First-principles data

VCoSi [Pnma], +3% biaxial strain in the (010) plane
functional: MACE-MPA-0 (machine-learned potential)
cell volume per atom: 12.2 A^3/atom
measured: unstrained VCoSi (Pnma): volume = 12.23 Å³/atom (293 K, diffraction)

Sr$_4$Ni$_3$PdIn$_4$ [Pm, No. 6], +1% biaxial strain in the (010) plane
functional: SevenNet-l3i5 (machine-learned potential)
cell volume per atom: 24.6 A^3/atom

YSc2InN [P4/mmm], +1.5% biaxial strain in the (100) plane
functional: OFR2
cell volume per atom: 19.3 A^3/atom

In$_2$Al$_2$BP$_5$ [Cm, No. 8]
functional: DFT (PBEsol)
cell volume per atom: 20.1 A^3/atom

Au$_5$Pd [P4/mmm, No. 123]
functional: DFT (r2SCAN)
cell volume per atom: 17.1 A^3/atom

In$_3$Se$_4$ [R$\bar{3}$m, No. 166]
functional: HSE06+D3(BJ)
cell volume per atom: 24.0 A^3/atom

CsZnP [P-6m2], -2.4% uniaxial strain along [1-100]
functional: DFT (r2SCAN)
cell volume per atom: 27.8 A^3/atom

In$_2$Cu$_2$Sn$_3$ [I4/mmm, No. 139]
functional: DFT (PBEsol)
cell volume per atom: 21.2 A^3/atom

C$_{20}$H$_{12}$F$_2$N$_4$O$_4$ [C2/c, No. 15]
functional: MACE-MPA-0+D3(BJ) (machine-learned potential)
remark: doubtful: it relaxed to a cell whose proportions differ from the given one's by over 8%
cell volume per atom: 10.4 A^3/atom

MgAgZn$_2$Se$_4$ [Fmm2, No. 42]
functional: DFT (PBEsol)
cell volume per atom: 23.9 A^3/atom

Ge$_3$Si$_2$C [Cm, No. 8]
functional: DFT (PBEsol)
cell volume per atom: 17.6 A^3/atom

kotulskite (PdTe)
functional: r2SCAN+SOC
cell volume per atom: 21.8 A^3/atom
measured: volume = 21.17 Å³/atom (diffraction)

Ba$_3$ZnAs$_2$O [P4/mmm, No. 123], at 2 GPa
functional: DFT (r2SCAN)
cell volume per atom: 31.6 A^3/atom

ordered Mg$_{0.2}$Zn$_{0.8}$Se$_{0.4}$Te$_{0.6}$ [C2/m, No. 12], at 1.5 GPa
functional: SevenNet-l3i5 (machine-learned potential)
cell volume per atom: 22.5 A^3/atom

Fe3Pt12Al [P4/mmm], +0.75% biaxial strain in the (001) plane
functional: MACE-MPA-0 (machine-learned potential)
cell volume per atom: 15.1 A^3/atom

UAgGa [P6$_3$/mmc, No. 194]
functional: PBEsol+D3(BJ)-ATM
cell volume per atom: 18.0 A^3/atom

Hg$_3$SeTe$_2$ [I$\bar{4}$m2, No. 119], at 2 GPa
functional: DFT (r2SCAN)
cell volume per atom: 32.2 A^3/atom

SrHOCl [P6$_3$mc, No. 186]
functional: DFT (PBEsol)
cell volume per atom: 18.1 A^3/atom

Hf$_6$Ga$_2$C [P4/mmm, No. 123]
functional: DFT (PBEsol)
cell volume per atom: 18.3 A^3/atom

C$_2$N$_2$S$_3$ [Pnma, No. 62]
functional: r2SCAN+D3(BJ)
cell volume per atom: 18.8 A^3/atom
measured: volume = 19.37 Å³/atom (diffraction)

Ba$_2$IrO$_6$ [Fm$\bar{3}$m, No. 225], +4.5% biaxial strain in the (110) plane
functional: PET-OMat-S (machine-learned potential)
cell volume per atom: 16.6 A^3/atom

FePdS$_2$ [P$\bar{6}$m2, No. 187], at 16 GPa
functional: DFT (r2SCAN)
remark: doubtful
cell volume per atom: 13.9 A^3/atom

Mn$_3$Co$_4$Al [Fmmm, No. 69]
functional: DFT (PBEsol)
cell volume per atom: 11.1 A^3/atom

MoPt$_3$ [Pm$\bar{3}$m, No. 221], -0.75% biaxial strain in the (001) plane
functional: SevenNet-0 (machine-learned potential)
cell volume per atom: 15.7 A^3/atom

Ag$_2$HfSO$_6$ [Fm$\bar{3}$m, No. 225]
functional: DFT (PBEsol)
cell volume per atom: 10.4 A^3/atom

Ni$_2$V$_2$O$_7$ [C2/c, No. 15]
functional: PET-OMat-S (machine-learned potential)
remark: not the ground state
cell volume per atom: 13.9 A^3/atom
measured: Ni2V2O7 (P21/c): volume = 11.33 Å³/atom (diffraction)

CdMnSSe [Pmm2, No. 25]
functional: SevenNet-l3i5 (machine-learned potential)
cell volume per atom: 26.0 A^3/atom

ordered FrNa$_{0.5}$Li$_{0.5}$Se [P$\bar{4}$m2, No. 115], +3% uniaxial strain along [100]
functional: DFT (PBEsol)
cell volume per atom: 31.9 A^3/atom

WSn$_2$S$_4$Se$_2$ [P$\bar{1}$, No. 2], C2/m order
functional: rVV10
cell volume per atom: 23.6 A^3/atom

ordered Si$_{0.5}$Sn$_{0.5}$ [I$\bar{4}$, No. 82], -0.8% biaxial strain in the (001) plane
functional: SevenNet-l3i5 (machine-learned potential)
cell volume per atom: 27.2 A^3/atom

ordered Mg$_{0.25}$Hg$_{0.75}$S [R3m, No. 160], +0.8% biaxial strain in the (0001) plane
functional: AM05
cell volume per atom: 25.2 A^3/atom

ordered Cs$_{0.25}$Li$_{0.75}$TaSe$_3$ [Im$\bar{3}$, No. 204]
functional: N12
cell volume per atom: 22.1 A^3/atom